First-principles data

* BaSi2 (P4332): PBE+D3 calculated band gap 0.00 eV [experimental value: BaSi2 (orthorhombic, BaSi2 type, Pnma): band gap 1.3 eV (300 K, indirect; one of two listed values)]
* Ge1 Ni1 Pt1 Si1 (100) (P21), thickness t = 14.6 Å: PET-OMat-S (machine-learned potential) γ_surf 0.69 J m⁻²
* ordered W0.25Mo0.75Se0.5Te1.5 (P3m1), Bi_Mo (site 1 of 3), 1 out of 9: rVV10 unit-cell parameter a 3.610 Å, c-axis lattice parameter 27.68 Å, average distance from the dopant site to its 6 nearest neighbors 3.002 Å, relative change in volume per atom 3.280 %
* wurtzite ZnO (P63mc), neutral O interstitial, 36-atom cell: GGA-PBE largest displacement magnitude among host-lattice atoms 0.734 Å
* Co1 Ni2 S4 (I41/amd), V_S^{0}, 28-atom simulation cell, with respect to the elemental phases: r²SCAN (remark: doubtful: it includes the strain energy of another functional's geometry) ΔE_f 2.16 eV
* Hf1 Pt1 S1 Se3 (Pm), sheet, 2-layer: HSEsol (remark: doubtful) electron affinity χ 4.72 eV
* Mg1 O6 Zn5 (P3m1): r²SCAN (remark: doubtful: it includes the strain energy of another functional's geometry) ΔE_f -1.83 eV/atom
* ordered W0.5Mo0.5O3 (P4mm), N_O (next to 1 W), 1 out of 24: GGA-PBE net spin magnetic moment per cell 1 μB, highest spin moment of any atom 0.207 μB
* K2 O7 Pb2 Si2 (10-10) (P-3), thickness t = 14.9 Å: GGA-PBE nearest-neighbor distance averaged over all atoms 1.907 Å, vertical distance between the film's topmost and bottommost nuclei 13.68 Å, shortest interatomic distance 1.648 Å
* B2 Co1 Fe2 Ni1 (110) (Fmm2), thickness t = 5.3 Å: LDA WF 5.00 eV
* Co1 Fe2 Ni1 (P4/mmm): GGA-PBE DOS within ~0.4 eV of E_F 1.100 states/eV per atom, electron spin polarization in an energy window around E_F -71.23 %, second-order elastic constant C11 190.8 GPa, second-order elastic constant C12 198.8 GPa, second-order elastic constant C13 167.9 GPa, second-order elastic constant C33 206.2 GPa
* Ga2AlAs3 (Cm), neutral Al vacancy, 30-atom cell, from the pure elements: SevenNet-l3i5+D3(BJ) (machine-learned potential) ΔE_f 2.40 eV
* ordered In0.6Ga0.2Al0.2N (R3m), Pb_Ga, 1 out of 4: GGA-PBE unit-cell parameter a 3.441 Å, c-axis lattice parameter 42.38 Å, average distance from the dopant site to its 4 nearest neighbors 2.269 Å, relative change in volume per atom 2.729 %
* V2NbTa2C5 (Immm): PET-OMat-S (machine-learned potential) ΔE_f -0.51 eV/atom
* Si (P-1), As_Si (site 4 of 4), 1 out of 32: GGA-PBEsol substitution energy E_sub 0.48 eV
* C2 Hf5 N3 (R-3m): GGA-PBE ΔE_f -1.51 eV/atom
* ordered Ge0.5Si0.5O2 (Pc), B_Si, 1 out of 4: HSE06@PBE calculated max. energy gap near E_F 5.104 eV, calculated electronic gap between occupied and empty levels 1.068 eV, net spin magnetic moment per cell 1 μB, highest spin moment of any atom 0.193 μB
* ordered Li4Sr0.5Ca0.5B2O6 (P2/m): GGA-PBE volumetric mass density 2.522 g/cm3, nearest-neighbor distance averaged over all atoms 1.653 Å, unit-cell parameter a 8.386 Å, b-axis length 3.551 Å, c-axis lattice parameter 9.254 Å, lattice parameter β (conventional cell) 91.28 degrees
* RuCo2, (100) film, about 9 Å thick ({10-12} on the underlying hexagonal axes), with Ir for the outermost Co: LDA calculated band gap 0.00 eV
* As2 Fe2 K1 (101) (I4/mmm), thickness t = 7.2 Å: PW91 DOS within ~0.2 eV of E_F 0.788 states/eV per atom, electron spin polarization in an energy window around E_F -55.15 %, highest spin moment of any atom 2.147 μB
* alpha-quartz GeO2 (0001) (P3121), thickness t = 5.7 Å: PBE+D3(BJ) VBM depth below vacuum 7.87 eV
* NiO (R-3m), P substituting for O, 1 in 14: SCAN (remark: doubtful) net spin magnetic moment per cell 0.000 μB, highest spin moment of any atom 1.569 μB
* Cr1 P1 Ti1 (P-62m), Cu_Cr, 1 out of 9: PET-OMat-S (machine-learned potential) substitution energy E_sub 0.91 eV
* In1 Te1, V_In^{0} in a sheet, simulation box of 36 atoms: LDA (remark: doubtful) WF 5.45 eV
* Cu2 Sb2 Sr1 (100) (P4/nmm), thickness t = 6.8 Å: r²SCAN γ_surf 0.64 J m⁻²
* hcp Ni (P63/mmc): LDA atomic volume 10.1 A^3/atom [experimental value: Ni (Fm-3m): volume 10.94 Å³/atom (293 K, diffraction)]
* Sn, (110) film, approximately 10 Å thick, with In on the outermost Sn sites: LDA calculated band gap 0.00 eV
* Cu4 Ni1 (001) (C2/m), thickness t = 10.9 Å: MACE-MPA-0 (machine-learned potential) γ_surf 1.51 J m⁻²
* rocksalt TaC, V_C^{0}, simulation box of 32 atoms: GGA-PBE average displacement of first-nearest-neighbor atoms away from the defect site 0.044 Å, largest displacement magnitude among host-lattice atoms 0.044 Å
* Hf4ZrN5 (Cm), neutral Hf vacancy (site 1 of 4), 30-atom cell: GGA-PBEsol average displacement of first-nearest-neighbor atoms away from the defect site 0.269 Å, largest displacement magnitude among host-lattice atoms 0.278 Å
* Ga3Al2As4Sb (Cm), neutral Sb-on-Ga antisite (site 1 of 3), 30-atom cell: GGA-PBE average displacement of first-nearest-neighbor atoms away from the defect site 0.259 Å, largest displacement magnitude among host-lattice atoms 0.297 Å
* Nb2Se3S, sheet: GFN1-xTB (tight binding) DOS within ~0.4 eV of E_F 1.044 states/eV per atom